First-principles data

At the DD-r²SCANH level, rhombohedral CaSnTe2 (R-3m, No. 166) (keeping the SrSnTe2 lattice) shows a calculated VBM–CBM gap of 1.74 eV.
At the HSE level, tetragonal HgZn4Te4S (I-4, No. 82) shows a lattice parameter a of 9.597 angstrom, a length of lattice vector c of 6.078 angstrom, a ρ of 5.960 g/cc and a mean NN distance of 2.541 angstrom.
According to optPBE-vdW, tetragonal Zn2InHgAl2 (P4mm, No. 99) has a calculated VBM–CBM gap of 0.00 eV.
According to rVV10, ZrS2 (R-3m) (-1% biaxial strain in the (0001) plane) (remark: without LO-TO splitting) has a maximum zone-center phonon frequency (no LO-TO splitting) of 339 cm-1. Experimentally, unstrained ZrS2 (1T trigonal (phase I), P-3m1) has a highest zone-centre phonon of 332.7 cm⁻¹ (powder, Raman scattering).